PaAsSe in #129 by DFT (r2SCAN) -> mean density of states in a window of roughly ±0.2 eV centred on E$_F$ 0.920 states/eV per atom, maximum spin magnetic moment on a single atom 1.174 μB
GeSi5 in P2/c, +3% biaxial strain in the (001) plane, other dimensions held by BEEF-vdW -> harmonic average of the effective mass of holes over crystal directions 0.183 mₑ, strain energy E$_s$ 21.82 meV per atom, half-trace of the in-plane stress tensor (compression negative) 5.271 GPa
BeZn$_5$Se$_2$Te$_4$ in #156 by hybrid DFT (HSE06) -> average volume per atom 26 Å^3/atom
ordered AlAs$_{0.25}$Sb$_{0.75}$ in #121 by LMBJ -> effective mass of electrons 0.25 mₑ
TaCr$_5$ in #65 by DFT (r2SCAN) (remark: doubtful: it includes the strain energy of another functional's geometry) -> ΔE$_f$ 0.3 eV/atom
MgTi2C in R-3m, +5.4% shear strain between [11-20] and [0001] by v2-sregTM -> mean density of states in a window of roughly ±0.2 eV centred on E$_F$ 0.464 states/eV per atom, average v$_F$ 3.051 10⁵ m/s
TiCo2Al5 in I4/mmm by EAM (force field) (remark: doubtful: it relaxed to a cell whose proportions differ from the given one's by over 8%) -> average volume per atom 15 Å^3/atom
YNiPb in #194 by r²SCAN+rVV10 -> mean density of states in a window of roughly ±0.2 eV centred on E$_F$ 0.489 states/eV per atom
SrMgAg$_2$In$_2$ in #164 by WC -> mean density of states in a window of roughly ±0.2 eV centred on E$_F$ 0.425 states/eV per atom
Hf2IrSi2 in C2/m by MACE-MPA-0 (machine-learned potential) -> ΔE$_f$ -0.9 eV/atom
ScSeTe in #2 by GW (G0W0@HSE06) -> calculated smallest direct gap 1.720 eV
Mn$_2$NbVO$_8$ in #10 by MACE-MPA-0 (machine-learned potential) -> bulk modulus 147 GPa
Sn3GeTe4 in P2/c, +3% uniaxial strain along [001] by MACE-MPA-0 (machine-learned potential) -> average volume per atom 32 Å^3/atom
K$_2$TiFCl$_4$ in #123 by DFT (LDA) (remark: doubtful: it includes the strain energy of another functional's geometry) -> ΔE$_f$ -2.3 eV/atom
ZnSnP$_{14}$ in #62, ε_[010] = -3%, uniaxial by DFT (PBEsol) (remark: doubtful) -> strain energy E$_s$ 9.160 meV per atom
La$_3$Ni$_2$S$_6$ in #139, (001) plane strained biaxially by +1.2% by PET-OMat-S (machine-learned potential) -> average volume per atom 22 Å^3/atom
KLiTlAs in #160 by MN12-SX -> calculated band gap 1.0 eV
Hf$_2$Ga$_3$ in #63, ε_[010] = +0.75%, uniaxial by PET-OMat-S (machine-learned potential) -> strain energy E$_s$ 0.178 meV per atom, uniaxial stress σ (positive in tension) 0.671 GPa
Y$_2$FeAu in #123, (001) plane strained biaxially by -0.75% by DFT (PBEsol) -> average volume per atom 20 Å^3/atom
Ag$_8$Ni in #139, (001) plane strained biaxially by +3% by r²SCAN+rVV10 -> strain energy E$_s$ 6.030 meV per atom, half-trace of the in-plane stress tensor (compression negative) 1.726 GPa
alpha-GeSe in Pnma by hybrid DFT (HSE06) -> calculated band gap 1.4 eV; vs observed: band gap = 1.16 eV (orthorhombic)
Nb$_8$Pb in #139 by DFT (LDA) -> mean density of states in a window of roughly ±0.2 eV centred on E$_F$ 1.158 states/eV per atom
Zn$_6$MnO$_8$ in #225 by hybrid DFT (HSE06) -> maximum spin magnetic moment on a single atom 3.016 μB
Hf3Mn2Pd in P4/mmm, +2% biaxial strain in the (110) plane by DFT (PBEsol) -> mean density of states in a window of roughly ±0.2 eV centred on E$_F$ 0.638 states/eV per atom, strain energy E$_s$ 9.670 meV per atom, half-trace of the in-plane stress tensor (compression negative) 4.666 GPa
CS$_2$ in #136, at 1.5 GPa by rVV10 (remark: doubtful) -> harmonic average of the effective mass of holes over crystal directions 0.790 mₑ
AgRhGeS$_4$ in #74 by MACE-MPA-0 (machine-learned potential) -> ΔE$_f$ -0.3 eV/atom
Sc$_4$Ni$_3$In in #166, keeping the Sc$_4$Pd$_3$In lattice by DFT (r2SCAN) -> elastic constant C$_{33}$ 111.5 GPa, elastic constant C$_{44}$ 32.86 GPa, Poisson's ratio from the Hill-averaged bulk and shear moduli 0.303, aggregate compressional wave velocity V$_P$ 4.529 km/s, isotropic aggregate V$_S$ 2.407 km/s, Debye temperature from elastic constants 300.2 K
AmO$_2$ in #225 by DFT (PBEsol) -> length of lattice vector a 5.319 Å, mass per unit volume 12.14 g/cc, average nearest-neighbor distance 2.303 Å, minimum nearest-neighbour distance for Am 2.303 Å; vs observed: a = 5.376 Å (cubic), density = 11.68 g/cm³ (cubic, 298 K)
Mo4MnGaSe8 in F-43m, -2% biaxial strain in the (111) plane by DFT (r2SCAN) -> maximum spin magnetic moment on a single atom 3.215 μB
Cd$_2$GeSe$_4$ in #1 by DFT (PBEsol) (remark: doubtful: it relaxed to a cell whose proportions differ from the given one's by over 8%) -> relative energy E$_{rel}$ (reference: I$\bar{4}$2m ordering) 60.51 meV per atom
Li$_3$In$_2$ in #166 by DFT (r2SCAN) -> length of lattice vector a 4.729 Å, c-axis lattice parameter 14.58 Å, mass per unit volume 4.419 g/cc, average nearest-neighbor distance 2.833 Å, shortest Li–X distance (X in the first shell) 2.775 Å, d$_{max}$ from Li to its first coordination shell 3.297 Å; vs observed: a = 4.74, c = 14.7 Å (single crystal, single-crystal X-ray diffraction)
UFe₆Ge₆ in #191 by rVV10 (remark: doubtful) -> average volume per atom 14 Å^3/atom